PBE0@PBE predicts that ordered ZnSe0.5Te0.5 in R3m has a calculated smallest direct gap of 2.146 eV. Measurements on ZnSe0.5Te0.5 (alloy, F-43m) find a band gap of 2.12 eV.
HSE06@PBE predicts that ordered CdS0.75Se0.25 in Pm has a calculated smallest direct gap of 1.827 eV.
hybrid DFT (HSE06) predicts that tetragonal zircon BiVO4 in I41/amd (at 9 GPa) has a calculated smallest direct gap of 3.255 eV.
PBE0@PBE predicts that ordered InTe0.25Se0.5S0.25 in P3m1 has a calculated smallest direct gap of 1.229 eV.
GW (G₀W₀@PBE) gives InAlO3 in R32 (under uniaxial strain of +2.25% in the [1-100] direction) a calculated smallest direct gap of 4.398 eV.
DFT (PBEsol) predicts that GeSiO4 in Cmmm has a calculated smallest direct gap of 3.347 eV.
HSE06@PBE gives 4H-carborundum (at a pressure of 5 GPa) a calculated smallest direct gap of 4.431 eV. In the lab, SiC (3C, F-43m) at ambient pressure shows a smallest direct gap of 6.0 eV (298 K).
HSE06@PBE gives ferroelectric lithium metaniobate (+2.4% strain along the [0001] axis, no transverse cell relaxation) a calculated smallest direct gap of 5.482 eV. Measurements on unstrained LiNbO3 (R3c) find a smallest direct gap of 4.3 eV (single crystal, 298 K, direct transition).
GW (G₀W₀@PBE) predicts that RbYS2 in R-3m (-1% biaxial strain in the (11-20) plane) has a calculated smallest direct gap of 4.438 eV.
DFT (PBEsol) predicts that ordered Mg0.5Zn0.5O in R-3m (under uniaxial strain of -3% in the [0001] direction) has a calculated smallest direct gap of 3.049 eV. Experimentally, Mg0.5Zn0.5O (alloy, P63mc) has a band gap of 4.5 eV (film).
DFT (PBEsol) predicts that ordered In0.5Sc0.5N in P-4m2 (in the unit cell of InGaN2) has a calculated smallest direct gap of 2.335 eV.
PBE+D3(BJ) predicts that Mg2ZnO3 in P-3m1 (+3% isotropic strain within the (0001) plane) has a calculated smallest direct gap of 3.002 eV.
GW (G₀W₀@PBEsol) predicts that zirconium(IV) silicate (ZrSiO4) in Cmmm has a calculated smallest direct gap of 3.293 eV.
GW (G₀W₀@PBEsol) predicts that ordered Hf0.75Zr0.25O2 in P-4m2 has a calculated smallest direct gap of 6.235 eV.
RPBE+U gives SrCaTi2O6 in Cmmm (-2% biaxial strain in the (001) plane) a calculated smallest direct gap of 2.658 eV.
DFT (PBEsol) predicts that ordered Ge0.2Si0.8C in R3m has a calculated smallest direct gap of 3.151 eV.
PBE0@PBE gives a 2D slab of tungsten(IV) sulfide (WS2) (uniaxial strain of +4.5% parallel to the shortest primitive vector) a calculated smallest direct gap of 2.679 eV.
PBE0@PBE predicts that ZnGeN2 in Pna21 (on the lattice of ZnSiN2) has a calculated smallest direct gap of 4.355 eV. In experiments on unstrained ZnGeN2 (Pna21), the band gap is 3.2 eV.
DFT (r2SCAN) gives KNa2PS4 in I-42m a calculated smallest direct gap of 2.952 eV.
HSE06@PBE gives ordered InGa0.5Al0.5S3 in P-6m2 a calculated smallest direct gap of 1.313 eV.
DFT (LDA) predicts that ordered AlP0.4As0.4Sb0.2 in R3m has a calculated smallest direct gap of 0.786 eV.
RPBE gives ordered SrHf0.5Zr0.5O3 in P4/mmm a calculated smallest direct gap of 3.792 eV.
HSE06+D3(BJ) predicts that wurtzite boron nitride (+1.5% isotropic strain within the (10-10) plane) has a calculated smallest direct gap of 9.786 eV. In experiments on BN (hexagonal (layered), P63/mmc), the smallest direct gap is 6.42 eV (film, 300 K, photocurrent excitation spectroscopy).
r2SCAN+rVV10 predicts that Pb2BiTaO6 in Amm2 (+2.4% biaxial (001) strain at constant perpendicular cell length) has a calculated smallest direct gap of 2.412 eV.